| Compound | Space group | System | Theory | Remark | Result | expt. |
|---|---|---|---|---|---|---|
| wurtzite-derived MgGeN$_{2}$ | - | - | PBEsol0 | - | calculated largest eigenvalue gap in the neighborhood of the Fermi level 4.976 eV; calculated energy separation between the highest filled and lowest empty states 4.976 eV | MgGeN2 (Pna21): band gap 4.28 eV (film, optical transmittance) |
| orthorhombic RuPdGaAl | Pmmm, orthorhombic | neutral Ru$_{\mathrm{Al}}$ defect, periodic cell with 32 atoms | HSE06 | - | density of states within about 0.4 eV of the Fermi energy 0.275 states/eV per atom | - |
| chalcopyrite AgInS$_{2}$ | I$\bar{4}$2d, tetragonal | Co$_{\mathrm{In}}$ defect, substituted fraction x = 1/8 | r²SCAN | doubtful: two programs disagree under PBEsol | total spin moment m$_{s}$ of the cell 3.922 μB | - |
| orthorhombic MoPt$_{3}$(110) surface | Pmmm, orthorhombic | 4.5 Å slab | r²SCAN | - | E$_{surf}$ 1.83 J/m² | - |